{"formula": "MgSc2Pd3", "sg": "P4/mmm", "case": "+2.4% [110] uniaxial strain", "xc": "PET-OMat-S (machine-learned potential)", "elastic strain energy [meV atom⁻¹]": 3.010, "σ (uniaxial, tension positive) [GPa]": 2.280}
{"formula": "Fe4Sn3", "sg": "I4/mmm", "xc": "r2SCAN+rVV10", "net magnetic moment μ [μ_B/atom]": 1.51}
{"formula": "Pb4S2SeTe", "sg": "I-42m", "xc": "M06-SX", "effective mass of electrons [m₀]": 0.36}
{"formula": "PdSiS3", "sg": "C2/m", "case": "-2.25% uniaxial strain along [010], other dimensions held", "xc": "r2SCAN+rVV10", "lowest zone-center optical phonon frequency (negative if imaginary) [1/cm]": 54.21}
{"formula": "SnAuAgIn", "sg": "I-4m2", "xc": "r2SCAN-L", "cell volume per atom [A^3/atom]": 21.6}
{"formula": "Ag2B2SSe3", "sg": "C2", "xc": "r2SCAN+D3(BJ)-ATM", "remark": "doubtful: it includes the strain energy of another functional's geometry", "ΔEf [eV atom⁻¹]": -0.19}
{"formula": "NbVW2", "sg": "F-43m", "xc": "r²SCAN", "remark": "doubtful: two programs disagree under PBEsol", "e-ph coupling constant": 0.444}
{"formula": "Y2InBiO7", "sg": "Ama2", "xc": "GGA-PBEsol", "effective mass of electrons [m₀]": 0.38}
{"formula": "NbSn2S6", "sg": "R-3", "xc": "rVV10", "cell volume per atom [A^3/atom]": 23.1}
{"formula": "Ta2CuPdAl2", "sg": "C2/m", "xc": "GGA-PBEsol", "cell volume per atom [A^3/atom]": 14.7}
{"formula": "quaternary Heusler MnCoNiSn", "case": "+0.5% isotropic strain within the (001) plane", "measured": "unstrained MnCoNiSn (F-43m): saturation moment per atom = 1.2 μB (5 K, magnetisation isotherm to 50 kOe)", "xc": "r²SCAN", "net magnetic moment μ [μ_B/atom]": 1.49}
{"formula": "VRuAgAu", "sg": "Pmmm", "xc": "GGA-PBEsol", "cell volume per atom [A^3/atom]": 14.9}